Calculated properties

At the HSE06@PBE level, the (010) facet of SnSiO₄ [Cmmm] (9.8 Å slab) shows a theoretical electronic band gap of 2.86 eV.

At the PBEsol level, the (100) facet of TaLiO₃ [Cmcm] (6.6 Å slab) shows an ionization potential (IP) of 7.90 eV.

At the PBEsol level, zinc blende AlP [F4̄3m] shows a volume of 20.4 Å³/atom.

At the PW91 level, PdCo₆ [C2/m] shows a N(E) within ~0.2 eV of EF of 1.018 states/eV per atom, a spin polarization near EF of -74.30 % and a maximum local spin moment of 1.720 μB.

According to PBE, the (112̄0) facet of MoTiN₂ [P6̄m2] (8.5 Å slab) has an electron work function of 4.03 eV.

According to PBE0@PBE, the (112̄0) facet of ZnMgSe₂ [R3m] (4.1 Å slab) has a theoretical electronic band gap of 4.43 eV.

At the PBE level, a neutral I-on-As antisite (site 2 of 2) in Sn6As3I2Cl [C2/m] (36-atom cell) shows a N(E) within ~0.4 eV of EF of 0.210 states/eV per atom.

At the PBEsol level, C40 NbSi2 [P6422] shows a volume of 14.4 Å³/atom. As measured, it has a volume of 14.60 Å³/atom (diffraction).

At the LDA level, indium incorporated on the cadmium sublattice (In_{Cd}) in Sn₂CdMgO₆ [R3] (1 in every 4 substituted) (remark: doubtful: it includes the strain energy of another functional's geometry) shows a substitution energy E_sub of -0.22 eV.

According to r2SCAN+D3(BJ)-ATM, Sn₂CaBaO₆ [I4̄2m] has a volume of 13.3 Å³/atom.

According to PBEsol, LaSi2TaO8 [I-4m2] (remark: doubtful) has a conduction-band effective mass of 2.13 m_e.

At the PBEsol level, Sn₃N₄ [P31c] shows a unit-cell parameter a of 9.106 Å and a lattice constant c of 6.590 Å.